First-principles data

## ordered Mg0.2Cd0.4Zn0.4O (space group R3m), -2% (10-10) biaxial strain
SevenNet-0+D3(BJ) (machine-learned potential) results
lowest zone-center optical phonon frequency (negative if imaginary): 33.56 1/cm

## ZrSi2C3 (space group Imm2), at the lattice parameters of TiSi2C3
PBEsol results
remark: without LO-TO splitting
ω_max(Γ): 867 1/cm

## TeAsCl (space group P3m1)
rVV10 results
reciprocal of the direction-averaged inverse hole effective mass: 0.642 m0
Hill-averaged shear modulus GH: 19.42 GPa
polycrystalline Young's modulus (Hill): 49.15 GPa
C11: 77.00 GPa
C12: 20.66 GPa

## TiTa3N4 (space group P-6m2)
PBEsol results
theoretical electronic band gap: 0.0 eV

## Cd5HgSe4Te2 (space group P3m1), +4.5% uniaxial strain along [11-20]
MACE-MPA-0+D3(BJ) (machine-learned potential) results
remark: without LO-TO splitting
ω_max(Γ): 181 1/cm

## MgTaAu2 (space group P4/mmm), at the lattice parameters of MgTaIr2
r²SCAN results
nearest-neighbor distance averaged over all atoms: 2.708 Å
average distance from the Au site to its 12 nearest neighbors: 2.828 Å

## BaPtWO6 (space group P312)
MS1 results
average volume per atom: 16 Å3/atom

## ordered Ba0.5Sr0.5Fe2P2 (space group Cmmm)
PET-OMAD-S (machine-learned potential) results
aggregate shear-wave velocity VS: 3.182 km s⁻¹
Debye characteristic temperature from elastic data: 411.7 K

## Li2TiCl6 (space group R-3)
rev-vdW-DF2 results
Hill-averaged shear modulus GH: 12.07 GPa
polycrystalline Young's modulus (Hill): 30.06 GPa
C11: 51.44 GPa
C12: 14.00 GPa
C13: 6.44 GPa

## CrSi2 (chromium disilicide) (space group I4/mmm)
optB88-vdW results
remark: without LO-TO splitting
ω_max(Γ): 464 1/cm
measured: CrSi2 (P6222): highest zone-centre phonon 456 cm⁻¹ (the highest Raman-active mode, at 295 K, by Raman spectroscopy, on a single crystal)

## Pb3SnS4 (space group R-3m), -1.2% (0001) biaxial strain
SevenNet-0 (machine-learned potential) results
remark: without LO-TO splitting
ω_max(Γ): 235 1/cm

## ZrMo2O8 (zirconium molybdate) (space group C2/c), uniaxially strained by -2.4% along [010]
PBEsol results
theoretical Eg (direct): 2.981 eV

## NaSrAlH6 (space group F-43m)
r²SCAN results
electron effective mass m*: 0.53 m0

## beta-MoNi4, +1.5% (001) biaxial strain
HSE06 results
lowest zone-center optical phonon frequency (negative if imaginary): 180.2 1/cm

## TiGa (space group P4/mmm)
OFR2 results
ΔEf: -0.1 eV/atom

## SrGaPO (space group P3m1)
PBEsol results
remark: without LO-TO splitting
ω_max(Γ): 552 1/cm

## TeO3 (tellurium trioxide) (space group P6_322)
HSE06 results
remark: doubtful: it includes the strain energy of another functional's geometry
E − E(R-3c): 85.29 meV/atom

## L12 MnPt3, +0.8% (110) biaxial strain
PBEsol+SOC results
net magnetic moment μ: 1.0 μB/atom
measured: unstrained MnPt3 (Cu3Au type, Pm-3m): saturation moment per atom 1.03 μB (77 K)

## Mg2PbHgTe4 (space group P3m1)
r²SCAN results
average volume per atom: 37 Å3/atom

## LaPdGe2Si (space group I4mm), -1% biaxial strain in the (100) plane
HISS results
average volume per atom: 19 Å3/atom

## InCu4Sn (space group F-43m), at the lattice parameters of AgCu4Sn
r²SCAN results
nearest-neighbor distance averaged over all atoms: 2.607 Å
average distance from the In site to its 16 nearest neighbors: 2.925 Å

## In4Sn4Bi3Sb (space group P-43m)
LDA results
ΔEf: 0.1 eV/atom

## K2GeMoN4 (space group I-4)
HSE06 results
theoretical Eg (direct): 3.651 eV

## MgSnSe2 (space group P3m1)
PBEsol results
theoretical Eg (direct): 1.201 eV

## LiTiRhPb (space group F-43m), at 10 GPa
PBEsol results
average volume per atom: 15 Å3/atom

## Ca3HgZn2Te6 (space group P3m1)
PBEsol results
electron effective mass m*: 0.10 m0

## half-Heusler ZrRhBi, -1% (001) biaxial strain
PBEsol results
remark: doubtful
ε∞ (isotropic average): 18.65
orientationally averaged refractive index in the long-wavelength limit: 4.319

## Hf3ScTi4P4 (space group I4mm)
GAM results
N(E) within ~0.4 eV of EF: 0.529 states/eV per atom
mixing enthalpy with respect to P4/nmm ScTiP and P4/nmm HfTiP: 0.196 meV/atom

## Ti4PtLi (space group P4/mmm), -1.6% (110) biaxial strain
PBEsol results
N(E) within ~0.2 eV of EF: 0.552 states/eV per atom
strain energy Es: 3.696 meV/atom
mean in-plane stress (negative in compression): -2.406 GPa

## MgAgVO4 (space group I-4)
PBEsol results
Debye characteristic temperature from elastic data: 284.9 K

## CaAg3Ga (space group I4mm), at the lattice parameters of BaAg3Ga
PBEsol+SOC results
N(E) within ~0.2 eV of EF: 0.453 states/eV per atom

## NiSnF6 (space group R-3), under an applied pressure of 10 GPa
PBEsol results
lowest zone-center optical phonon frequency (negative if imaginary): 145.7 1/cm